Calculated properties

Task: estimate the DFT-PBEsol result for a (100)-oriented surface of copper tin gallium oxide (CuSn2GaO4) [C2/m] (d_slab = 16.9 Å).
Answer: calculated smallest direct gap 1.324 eV

Task: estimate the hybrid DFT (HSE06) result for the (11-20) surface of CaZnAsH [R-3m] (10.2 Å film).
Answer: calculated smallest direct gap 1.872 eV

Q: What does hybrid DFT (HSE06) give for a (001)-oriented surface of strontium nitride fluoride (Sr2NF) [Fd-3m] (d_slab = 10.6 Å)?
A: The calculated smallest direct gap is 1.644 eV.

Q: What does HSE06+D3 give for a sheet of ZrSnS4 [C2/c] (1 layer)?
A: The calculated smallest direct gap is 2.103 eV and the hole mass (harmonic mean over directions) is 0.523 m_e.

Task: estimate the DFT-PBEsol result for a (100)-oriented surface of cadmium tin selenide (CdSn4Se5) [I4/mmm] (d_slab = 8.4 Å).
Answer: calculated smallest direct gap 0.778 eV

Q: What does sX-LDA give for a (11-20)-oriented surface of GeHfO3 [R3m] (d_slab = 11.5 Å)?
A: The calculated smallest direct gap is 3.532 eV.

Task: estimate the SCAN+rVV10 result for a (10-10)-oriented surface of gallium aluminum phosphide (GaAl2P3) [P31m] (d_slab = 17.3 Å).
Answer: calculated smallest direct gap 2.025 eV

Q: What does DFT-PBEsol give for a (11-20)-oriented surface of rubidium lutetium oxide (RbLuO2) [P6_3/mmc] (d_slab = 6.8 Å)?
A: The calculated smallest direct gap is 1.898 eV.

Q: What does hybrid DFT (HSE06) give for the (010) surface of Na2CN2 [C2/m] (14.8 Å film)?
A: The calculated smallest direct gap is 3.952 eV.

Task: estimate the hybrid DFT (HSE06) result for a (101)-oriented surface of Rb2ZrCl4Br2 [I4/m] (d_slab = 11.9 Å).
Answer: calculated smallest direct gap 4.596 eV
Experiment gives bulk Rb2ZrCl4Br2 (alloy, Fm-3m) an optical gap of 3.78 eV (optical band gap).

Task: estimate the rSCAN result for a (10-10)-oriented surface of Pb6Se5Te [P-3m1] (d_slab = 11.3 Å).
Answer: calculated smallest direct gap 0.975 eV

Q: What does HSE12s give for the (101) surface of Ag2HgI4 [I-42m] (5.7 Å film)?
A: The calculated smallest direct gap is 3.074 eV.
Experiment gives Ag2HgI4 (I-4) a band gap of 2.45 eV (nanostructure, diffuse reflectance).

Q: What does GW (G0W0@r2SCAN) give for a two-dimensional crystal of HgTeSe2 [C2/m] (layer count 5)?
A: The calculated smallest direct gap is 1.295 eV.

Task: estimate the DFT-PBEsol result for a (010)-oriented surface of cesium selenide (Cs2Se) [Fdd2] (d_slab = 19.2 Å).
Answer: calculated smallest direct gap 1.912 eV

Q: What does DFT-PBEsol give for a (110)-oriented surface of half-Heusler ScNiBi (d_slab = 4.4 Å)?
A: The calculated smallest direct gap is 0.356 eV.

Q: What does DFT (r2SCAN) give for a (11-20)-oriented surface of Sr2CuO2Br [R-3m] (d_slab = 8.0 Å)?
A: The calculated smallest direct gap is 1.901 eV.